Computed values

- TiHf2CN2 (#44): PET-OMat-S (machine-learned potential) lowest optical phonon at the zone centre (negative if imaginary) 135.0 cm⁻¹
- Ga2AgLi (#10): MACE-MPA-0 (machine-learned potential) volume 16.5 Å³/atom
- B20 FeSi: PBEsol (remark: doubtful: the gap is so narrow that the bands may be crossed or inverted) calculated band gap 0.13 eV; vs lab value: band gap 0.05 eV (B20, at low temperature, approximate)
- TiNb3Ru4 (Cmmm): PBEsol (remark: doubtful: it includes the strain energy of another functional's geometry) energy of formation -0.33 eV/atom
- B6Sb (#166): PBE volume 10.4 Å³/atom
- Zn4Mn3Cr (#123): PBEsol (remark: not the ground state) energy of formation 0.17 eV/atom
- BiAgCs2F6 (#225): LDA (remark: without LO-TO splitting) top optical phonon 469 cm-1
- Hf3Nb3C2N4 (C2/m), C2/m order with 50% unlike pairs: revTPSS density of states within about 0.4 eV of the Fermi level 0.344 states/eV per atom
- RhRu9 (#187), under biaxial strain of +1.2% in the (0001) plane: PET-OMat-S (machine-learned potential) energy relative to the unstrained cell 7.306 meV/atom, mean in-plane stress, positive in tension 6.711 GPa
- Ir (#194): PET-OMat-S (machine-learned potential) volume 14.5 Å³/atom; vs lab value: Ir (Fm-3m): volume 14.15 Å³/atom (diffraction)
- tetragonal TiPbO3, -1.5% uniaxial strain parallel to [110]: MACE-MPA-0 (machine-learned potential) energy relative to the unstrained cell 1.834 meV/atom, uniaxial stress, positive in tension -2.712 GPa
- InLaO3 (#167): RPBE calculated band gap 3.14 eV
- TiWIr2 (P4/mmm): PBEsol density 17.39 g/cm³, mean distance to the nearest neighbour 2.725 Å, lattice constant a 2.801 Å, lattice constant c 7.496 Å, mean distance from the Ir site to its 13 nearest neighbours 2.828 Å
- Ti2CaBaO6 (#6): r²SCAN (remark: doubtful: it includes the strain energy of another functional's geometry) energy of formation -3.39 eV/atom
- TiSTe, sheet: PBEsol density of states within about 0.2 eV of the Fermi level 0.298 states/eV per atom
- InS (#194), constrained to the InSe lattice: HSE06 calculated smallest direct gap 1.066 eV; vs lab value: unstrained InS (β, orthorhombic): smallest direct gap 2.58 eV
- Ta2ScYO8 (#3), under biaxial strain of +1.6% in the (001) plane: AM05 volume 12.3 Å³/atom
- CoCu (Pmmn), on the lattice of PtCu: PBE net moment 0.87 μB/atom
- Bi3Ba4NaO (#140), +3% uniaxial strain parallel to [001]: LDA (VWN) calculated smallest direct gap 0.540 eV
- B2Al2P3As (#38): revPBE+D3(BJ) (remark: doubtful) mean electron mass 0.50 m_e
- CsCl-type FeCo: PBE lattice constant a 2.841 Å, density 8.308 g/cm³, mean distance to the nearest neighbour 2.461 Å; vs lab value: a = 2.857 Å (CsCl type), density 8.2 g/cm³ (wairauite)
- orthorhombic TiBaO3: GW (G0W0 from PBE) calculated smallest direct gap 4.356 eV; vs lab value: TiBaO3 (P4mm): smallest direct gap 3.05 eV (298 K, optical absorption)
- GaGeTe, 2D sheet: PBE mean electron mass 0.05 m_e
- NaSc2AuO4 (C2/m), -1.6% uniaxial strain along [100]: MACE-MPA-0 (machine-learned potential) volume 14.3 Å³/atom